Q: What does DFT (r2SCAN) give for NaCu$_4$P$_2$ (P4$_2$/mnm)?
A: The net magnetization is 0.00 μB per atom.

Task: estimate the DFT (r2SCAN) result for Cs$_2$HgO$_2$ (I4/mmm).
Answer: net magnetization 0.00 μB per atom

Task: estimate the r2SCAN+rVV10 result for NaCrSe$_2$ (R-3m) (remark: the magnetic order is undecided).
Answer: net magnetization 0.75 μB per atom
As measured, it has a saturation moment per atom of 0.75 μB (single crystal, in a saturating field, 2 K, SQUID magnetometry).

Q: What does DFT (r2SCAN) give for Tl$_2$WO$_3$F$_2$ (Pmm2)?
A: The net magnetization is 0.00 μB per atom.

Q: What does r2SCAN+rVV10 give for rock-salt ScSe (Fm-3m)?
A: The net magnetization is 0.00 μB per atom.

Q: What does DFT (r2SCAN) give for Li$_3$H$_2$F (Cmc2$_1$)?
A: The net magnetization is 0.00 μB per atom.

Q: What does DFT (r2SCAN) give for AgLuTe$_2$ (R-3m)?
A: The net magnetization is 0.00 μB per atom.

Task: estimate the DFT (r2SCAN) result for SrAl$_2$O$_4$ (I422).
Answer: net magnetization 0.00 μB per atom

Q: What does r2SCAN+rVV10 give for CsAlCl$_4$ (I4$_1$/a)?
A: The net magnetization is 0.00 μB per atom.

Task: estimate the DFT (r2SCAN) result for CuScSe$_2$ (C2/m).
Answer: net magnetization 0.00 μB per atom

Task: estimate the r2SCAN+rVV10 result for RbInSiO$_4$ (Pna2$_1$).
Answer: net magnetization 0.00 μB per atom

Q: What does DFT (r2SCAN) give for Sc$_2$AsSe (P6$_3$/mmc)?
A: The net magnetization is 0.00 μB per atom.